With HSEsol, we obtain for zircon (ZrSiO$_{4}$) (ε$_{biax}$ = +2% in the (110) plane, all other strains zero) a theoretical E$_{g}$^dir of 6.470 eV.
Calculations on Ba3As2S8 (space group P-3m1) (+0.75% biaxial strain in the (0001) plane) with PBEsol yield a mean atomic volume of 26.0 A^3/atom.
With MS-B86bl, we obtain for monoclinic GdNbSe$_{4}$ (space group C2/c) (remark: doubtful: it includes the strain energy of another functional's geometry) an E$_{form}$ of -1.04 eV/atom.
Calculations on tetragonal V$_{2}$Mn$_{4}$GeSi (space group P4/mmm) (P4/mmm ordering, 100% unlike pairs) with r2SCAN (remark: doubtful) yield a lattice parameter along the a axis of 4.014 Å, a c-axis lattice parameter of 5.680 Å, a density of 7.662 g/cm³ and a nearest-neighbor distance averaged over all atoms of 2.451 Å.
With MACE-MPA-0 (machine-learned potential), we obtain for orthorhombic CeCuHf$_{2}$N$_{4}$ (space group Cmcm) ((001) biaxial strain, ε = +1.6%) a mean atomic volume of 12.5 A^3/atom.
With HSE06, we obtain for monoclinic Cs$_{2}$CaCd$_{2}$S$_{4}$ (space group C2/m) a theoretical bandgap of 2.99 eV.
With PBEsol, we obtain for monoclinic sodium azide (remark: doubtful) a mean atomic volume of 14.4 A^3/atom.
Calculations on ScCoNiGe2 (space group I-4m2) with OFR2 yield a density of states within about 0.2 eV of the Fermi energy of 0.550 states/eV per atom, a spin polarization P close to the Fermi level of 24.93 % and a largest on-site spin moment of 0.756 Bohr magnetons.
With r2SCAN, we obtain for orthorhombic K$_{2}$ZnSe$_{2}$ (space group Ibam) an E$_{form}$ of -1.23 eV/atom.
Calculations on tetragonal Ni$_{4}$InSn$_{2}$Sb (space group I4/mmm) with SOGGA11 yield a theoretical bandgap of 0.00 eV.
With r2SCAN, we obtain for Ba2GaAgO4 (space group P4/mmm) (on the lattice of Ba2ScAgO4) a C$_{33}$ of 127.3 GPa, a C$_{44}$ of 22.54 GPa, a Hill-averaged Poisson ratio of 0.285, an aggregate compressional wave velocity V$_{P}$ of 4.234 km/s, a transverse sound velocity v$_{t}$ of the polycrystalline aggregate of 2.321 km/s and a θ$_{D}$ from the mean sound velocity of 294.4 K.
With r2SCAN, we obtain for rhombohedral ordered Sn$_{0.6}$Ge$_{0.1}$Si$_{0.3}$ (space group R3m) ((0001) biaxial strain, ε = -1.5%) a mean atomic volume of 28.4 A^3/atom.
With PBEsol, we obtain for orthorhombic Pd$_{4}$NiCoSn$_{2}$ (space group Pmmm) an E$_{form}$ of -0.33 eV/atom.
With HSE12s, we obtain for cubic MgScRhPt (space group F$\bar{4}$3m) a density of states within about 0.4 eV of the Fermi energy of 0.430 states/eV per atom.
With PBEsol, we obtain for monoclinic AgAu$_{3}$In (space group C2/c) a mean atomic volume of 17.7 A^3/atom.
With PBEsol, we obtain for tetragonal Ti$_{2}$MnRu$_{3}$ (space group P4/mmm) (in the unit cell of V$_{2}$MnRu$_{3}$) a total magnetic moment per atom of 0.53 Bohr magnetons per atom.
Experimentally, unstrained BaF2 (phase not stated) has a band gap of 10.75 eV (4.2 K, direct, from n = 1, 2 exciton series extrapolation, exciton series in ε2). With DD-r²SCANH+SOC, we obtain for tetragonal BaF$_{2}$ (barium difluoride) (space group P4/nmm) (uniaxial strain ε = -0.5% along [110]) a theoretical bandgap of 11.25 eV.
Calculations on orthorhombic Fe$_{13}$Ga$_{3}$ (space group Amm2) (under 5 GPa pressure) with r2SCAN yield a total magnetic moment per atom of 2.07 Bohr magnetons per atom.
Calculations on ScGe3O6H3 (space group R3m) with LDA yield a theoretical E$_{g}$^dir of 2.192 eV.
Calculations on tetragonal Nb$_{2}$WGe$_{2}$ (space group P4/mbm) with r2SCAN yield a density of 10.58 g/cm³, a nearest-neighbor distance averaged over all atoms of 2.593 Å, a lattice parameter along the a axis of 6.714 Å, a c-axis lattice parameter of 3.587 Å and a mean Nb-site bond distance (CN = 6) of 2.675 Å.
Measurements on RuLaBa2O6 (P-1) find an ordered moment of 1.96 μB (powder, for Ru, neutron diffraction). With WC, we obtain for RuLaBa2O6 (space group R-3, no. 148) a largest on-site spin moment of 1.744 Bohr magnetons.
Calculations on C4N5Se3 (space group P-1) (+1% biaxial strain in the (001) plane) with rVV10 yield a strain energy per atom of 0.502 meV atom⁻¹ and an average of the two in-plane principal stresses (tension taken as positive) of 0.488 GPa.
In the lab, unstrained TaB (Cmcm) shows a bulk modulus of 302 GPa (compression measurement). Calculations on cubic TaB (tantalum monoboride) (space group Fm$\bar{3}$m) (in the unit cell of TaC) with HSE06 yield a bulk elastic modulus of 372 GPa.
With SevenNet-0 (machine-learned potential), we obtain for cubic AuPF$_{6}$ (space group F$\bar{4}$3m) a mean atomic volume of 14.7 A^3/atom.
Calculations on rhombohedral SnCd$_{6}$S$_{3}$Se$_{4}$ (space group R3m) with PET-OMAD-S (machine-learned potential) yield a C$_{44}$ of 34.46 GPa, a Hill-averaged Poisson ratio of 0.316, an aggregate compressional wave velocity V$_{P}$ of 4.051 km/s, a transverse sound velocity v$_{t}$ of the polycrystalline aggregate of 2.100 km/s and a θ$_{D}$ from the mean sound velocity of 250.8 K.
Calculations on trigonal VSnS$_{2}$Se$_{2}$ (space group P$\bar{3}$m1) with rev-vdW-DF2 yield an E$_{form}$ of -0.57 eV/atom.
With PBEsol, we obtain for cubic KBaHgSb (space group P$\bar{4}$3m) a directional harmonic mean hole mass ⟨1/m$_{h}$*⟩⁻¹ of 0.310 m_0.
As measured, ThOF2 (phase not stated) has a formation enthalpy of -1665.2 kJ/mol (298 K). With SevenNet-l3i5 (machine-learned potential), we obtain for orthorhombic ThOF$_{2}$ (thorium oxide difluoride) (space group Pmmn) an E$_{form}$ of -3.93 eV/atom.
Calculations on Sc2RuAu (space group Fm-3m) (on the lattice of Sc2RuPd) with PET-MAD-S 1.6 (machine-learned potential) yield an aggregate compressional wave velocity V$_{P}$ of 4.693 km/s, a transverse sound velocity v$_{t}$ of the polycrystalline aggregate of 2.047 km/s and a θ$_{D}$ from the mean sound velocity of 268.8 K.
Calculations on trigonal SrTlO$_{6}$I (space group P312) (uniaxial strain ε = -3% along [1$\bar{1}$00]) with SOGGA11 yield a mean atomic volume of 16.6 A^3/atom.
Calculations on trigonal Ti$_{3}$Cr$_{3}$C$_{4}$ (space group P3m1) with r2SCAN (remark: doubtful) yield a mean atomic volume of 11.6 A^3/atom.
Calculations on monoclinic CoCu$_{2}$ (space group P2$_{1}$/m) with EAM (force field) (remark: not the ground state) yield a Voigt–Reuss–Hill shear modulus of 57.62 GPa, a Young's modulus (Voigt–Reuss–Hill average) of 150.1 GPa, a frequency of the highest optical mode at Γ in the computed cell of 293.4 cm^-1, a Hill-averaged Poisson ratio of 0.303, an aggregate compressional wave velocity V$_{P}$ of 4.784 km/s and a transverse sound velocity v$_{t}$ of the polycrystalline aggregate of 2.546 km/s.